| Crystal | Symmetry | Case | measured | Functional | Calculated energy band gap [eV] |
|---|---|---|---|---|---|
| Bi2Te3 | - | sheet | - | PBE+D3(BJ) | 1.0 |
| rock-salt LiCl | Fm-3m | +0.8% biaxial strain in the (110) plane | unstrained LiCl (NaCl structure, Fm-3m): band gap 9.4 eV | HSE06@PBE | 7.8 |
| C₆Nb₂SrTa | Cm | - | - | r²SCAN | 0.0 |
| F₃Lu | P3̄m1 | - | - | r²SCAN | 7.2 |
| GaIn₂N₃ | Cmc2₁ | - | - | PBE0@PBE | 1.7 |
| GeS₂Sn | Pmc2₁ | - | - | GW (G₀W₀@PBE) | 1.2 |
| LiNbS₂ | P6̄m2 | -0.5% isotropic strain within the (0001) plane | - | LAK | 0.0 |
| O₂Ti-II | Pbcn | -1.5% isotropic strain within the (010) plane | O2Ti (Pbcn): band gap 3.18 eV (powder, nanostructure, valence-loss EELS and UV-VIS diffuse reflectance) | PW91 | 2.6 |
| C₂TaZr | R3̄m | applied [0001]–[11̄00] shear of +3.6% | - | GGA-PBEsol | 0.0 |
| FeNbO₆Sr₂ | P4/mmm | - | FeNbO6Sr2 (cubic double perovskite, Fm-3m): band gap 2.06 eV | GGA-PBEsol | 0.0 |
| S₂SnZn | - | two-dimensional structure | - | PBE0@PBE | 3.1 |
| AlAs₂Ga | P3m1 | - | - | revPBE | 0.6 |